Simulation summary

crystal	space group	case	functional	result	measured
CaLaC12	P4/mmm	-	rev-vdW-DF2	calculated band gap 0.00 eV	-
NaAuC2N2	R-3	-	r2SCAN+D4	cell volume per atom 16.8 Å3/atom	-
magnesium iodide	-	isolated sheet, uniaxial strain of -0.8% in the sheet plane, transverse to the shortest primitive vector	GGA-PBEsol	mean NN distance 2.898 Å; out-of-plane distance between the outermost atoms 3.345 Å; smallest first-neighbour distance of iodine 2.898 Å; maximum first-shell bond length around iodine 2.909 Å; transverse in-plane strain ε_trans 0.220 %	-
SnCrTe3	-	isolated sheet, fixed GeCrTe3 cell	GGA-PBEsol	magnetic moment per atom 0.58 Bohr magnetons per atom	-
orthorhombic platinum monogermanide	-	under uniaxial strain of +2% in the [010] direction	PET-OMAD-S (machine-learned potential)	cell volume per atom 16.2 Å3/atom	unstrained PtGe (Pnma): volume 16.14 Å³/atom (diffraction)
ordered PtNiGa1.5Al1.5	Pm	under biaxial strain of +3% in the (001) plane, other dimensions fixed	SevenNet-l3i5 (machine-learned potential)	strain energy Es 23.67 meV per atom; direction-averaged in-plane stress σip (positive for tension) 7.636 GPa	-
CoAgAl2	P4/mmm	(001)-plane biaxial strain: -3%	WC	calculated band gap 0.00 eV	-
ordered Ga0.5Al0.5As0.5Sb0.5	Pmm2	under uniaxial strain of +1% in the [100] direction	GGA-PBE	strain energy Es 0.698 meV per atom; uniaxial stress (tension positive) 0.878 GPa	-